L10 HgPt, (110) facet, 4.2 Å thin film by SG4 (remark: doubtful) -> DOS near EF (about ±0.2 eV) 0.536 states/eV per atom
MgCu2 intermetallic (P63/mmc), (10-10) facet, 12.8 Å thin film by r2SCAN+D3(BJ)-ATM -> calculated VBM–CBM gap 0.00 eV [lab value: bulk MgCu2 (Fd-3m): band gap = 0 eV (a metal, no gap)]
Ge3HfPRh6 (P-6m2), Sn substitutional on Ge, 1-in-9 replacement by DFT-PBEsol -> DOS near EF (about ±0.4 eV) 0.464 states/eV per atom
Bi2SeTe2 (Cm) by optB86b-vdW -> mixing energy relative to Bi2Te3 and Bi2Se3 in the R3m structure 10.09 meV atom⁻¹